DFT results

germanium; DFT (PBE); volume 24.8 Å³ per atom [lab value: volume = 22.63 Å³/atom (diffraction)]
K2CuLaCl6 (Fm-3m), under 8 GPa; DFT (PBEsol); lattice constant a 9.832 Å; density 3.448 g/cm³; mean distance to the nearest neighbour 2.570 Å; shortest distance from Cu to its first shell of neighbours 2.305 Å; longest distance from Cu to its first shell of neighbours 2.305 Å; change in volume -14.99 %
CuZn6O7 (R3m); DFT (PBEsol); energy of formation -1.30 eV per atom
MnFeCoPd (Amm2), +3% biaxial strain parallel to (001); DFT (PBEsol); net moment 2.22 μB per atom
TiTaRu2 (Fm-3m), under 12 GPa; DFT (PBE); volume 14.6 Å³ per atom
SnSi2O6 (C222); DFT (PBEsol); calculated smallest direct gap 3.390 eV
NaBeSb (P63/mmc), -2.4% biaxial strain parallel to (0001), zero out-of-plane strain; DFT (r2SCAN) (remark: without LO-TO splitting); top optical phonon 588 cm⁻¹
HfSiC2 (Pm); DFT-LDA (remark: doubtful: the gap is so narrow that the bands may be inverted); mean electron mass 0.68 electron masses
Cs2LiVS4 (Fddd), uniaxial [010] strain of -1.2%; DFT (PBEsol); mean electron mass 1.52 electron masses
Ti3SnO8 (C2/m), +2.4% biaxial strain parallel to (001), zero out-of-plane strain; DFT-LDA; mean electron mass 0.71 electron masses
SrPbTi2O6 (P4/mmm), at 9 GPa; LAK; volume 11.9 Å³ per atom
β-quartz silica, +1.2% biaxial strain parallel to (10-10); non-SCC DFTB (tight binding); volume 13.2 Å³ per atom [lab value: unstrained SiO2 (P6222): volume = 13.23 Å³/atom (diffraction)]
K2TaVO6 (Fm-3m); DFT (PBEsol); shear modulus (Hill average) 112.5 GPa; Young's modulus (Hill average) 283.2 GPa; elastic constant C11 348.4 GPa; elastic constant C12 118.6 GPa; elastic constant C44 111.0 GPa
Ti5RuAlC3 (R3m); DFT (PBE); volume 12.8 Å³ per atom
copper indium diselenide (P3m1); PET-MAD-S 1.6 (machine-learned potential); elastic constant C44 11.16 GPa; Poisson's ratio (Hill average) 0.351; longitudinal speed of sound in a polycrystal 3.732 km/s; transverse speed of sound in a polycrystal 1.789 km/s; elastic Debye temperature 206.1 K [lab value: CuInSe2 (I-42d): Poisson's ratio = 0.35 (polycrystal, 295 K, from pulse-echo speeds of sound), longitudinal speed of sound = 4.143 km/s (polycrystal, 295 K, ultrasonic pulse-echo), Debye temperature = 222 K (limit T to 0 K); CuInSe2 (diamond-like, I-42d): transverse speed of sound = 2.1 km/s (literature experiment)]
cadmium germanium arsenide (Amm2), +2% biaxial strain parallel to (001), zero out-of-plane strain; DFT (r2SCAN); density of states within about 0.4 eV of the Fermi level 0.278 states/eV per atom
TaHfW2N4 (Cm); DFT-LDA; energy of formation -1.49 eV per atom
SrMnCoAs2 (I-4m2); RPBE (remark: doubtful); density of states within about 0.2 eV of the Fermi level 0.732 states/eV per atom; spin polarisation near the Fermi level -35.03 %; largest spin moment on one atom 1.900 μB
TlGaSeTe (Fmmm), uniaxial [100] strain of -2%; PET-OMat-S (machine-learned potential); volume 30.0 Å³ per atom
vacancy-ordered double perovskite cesium tin(IV) chloride, +1.2% biaxial strain parallel to (001); DFT (r2SCAN); density 3.401 g/cm³; mean distance to the nearest neighbour 2.734 Å; shortest distance from Cs to its first shell of neighbours 3.713 Å; longest distance from Cs to its first shell of neighbours 3.753 Å; strain normal to the (001) plane -1.111 %
PZT 50/50 (Amm2); SevenNet-l3i5 (machine-learned potential); lowest optical phonon at the zone centre (negative if imaginary) 21.08 cm⁻¹
GeSi4C5 (Cm), +1.5% biaxial strain parallel to (100); GFN1-xTB (tight binding); volume 11.7 Å³ per atom
PtNiGe2 (P21/m), +0.5% biaxial strain parallel to (001); DFT (PBE); volume 15.4 Å³ per atom
SRO (I4/mcm), uniaxial [100] strain of +2.4%; WC; net moment 0.31 μB per atom [lab value: unstrained SrRuO3 (orthorhombic distorted perovskite (GdFeO3 type), Pnma): saturation moment per atom = 0.28 μB (high-field magnetization)]